Volume: calculated and measured

### Ca4IrO6 (R-3c)
| source | value | notes |
|---|---|---|
| experiment | 12.59 Å³/atom | 293 K, diffraction |
| r²SCAN+rVV10 | 12.58 Å³/atom | calculated |
| HSE06 | 12.76 Å³/atom | calculated |
| r²SCAN | 12.72 Å³/atom | calculated |
| PBE0 | 12.76 Å³/atom | calculated |

### (C4H8N10)Cl2·2H2O (P-1)
| source | value | notes |
|---|---|---|
| experiment | 9.98 Å³/atom | 93 K, diffraction |
| r²SCAN+rVV10 | 9.65 Å³/atom | calculated |

### Nd3Si2S8I (C2/c)
| source | value | notes |
|---|---|---|
| experiment | 23.49 Å³/atom | diffraction |
| r²SCAN | 24.11 Å³/atom | calculated |

### PrRu3B2 (P6/mmm)
| source | value | notes |
|---|---|---|
| experiment | 13.32 Å³/atom | diffraction |
| r²SCAN | 13.5 Å³/atom | calculated |
| GGA-PBEsol | 12.78 Å³/atom | calculated |
| GGA-PBE | 13.69 Å³/atom | calculated |
| SevenNet-0 (machine-learned potential) | 13.74 Å³/atom | calculated |

### Er2CoSi2 (C2/m)
| source | value | notes |
|---|---|---|
| experiment | 18.35 Å³/atom | diffraction |
| GGA-PBE | 18.33 Å³/atom | calculated |
| r²SCAN | 18.21 Å³/atom | calculated |

### YbZnSn (P63mc)
| source | value | notes |
|---|---|---|
| experiment | 23.32 Å³/atom | diffraction |
| r²SCAN | 22.75 Å³/atom | calculated |
| GGA-PBEsol | 21.93 Å³/atom | calculated |
| MACE-MPA-0 (machine-learned potential) | 23.34 Å³/atom | calculated |
| r²SCAN+rVV10 | 22.31 Å³/atom | calculated |

### C3H10N2TeZn (Pbcm)
| source | value | notes |
|---|---|---|
| experiment | 10.63 Å³/atom | 293 K, diffraction |
| r²SCAN+rVV10 | 10.26 Å³/atom | calculated |

### LaNi2Si (R-3m)
| source | value | notes |
|---|---|---|
| experiment | 17.63 Å³/atom | 293 K, diffraction |
| GGA-PBEsol | 16.93 Å³/atom | calculated |
| GGA-PBE | 17.64 Å³/atom | calculated |
| r²SCAN | 17.36 Å³/atom | calculated |
| HSE06 | 17.28 Å³/atom | calculated |
| LDA | 16.57 Å³/atom | calculated |

### K2Zn2Be3F12 (P213)
| source | value | notes |
|---|---|---|
| experiment | 12.89 Å³/atom | diffraction |
| r²SCAN | 12.84 Å³/atom | calculated |

### RbMn(CN)3 (P21/c)
| source | value | notes |
|---|---|---|
| experiment | 17.48 Å³/atom | 293 K, diffraction |
| r²SCAN | 16.71 Å³/atom | calculated |

### C6H20N2O8P2 (P21/c)
| source | value | notes |
|---|---|---|
| experiment | 8.25 Å³/atom | 293 K, diffraction |
| r²SCAN+rVV10 | 7.94 Å³/atom | calculated |

### Nd4O4Se3 (Amm2)
| source | value | notes |
|---|---|---|
| experiment | 19.66 Å³/atom | 293 K, diffraction |
| r²SCAN+rVV10 | 19.82 Å³/atom | calculated |
| r²SCAN | 20.09 Å³/atom | calculated |
| HSE06+D3 | 19.24 Å³/atom | calculated |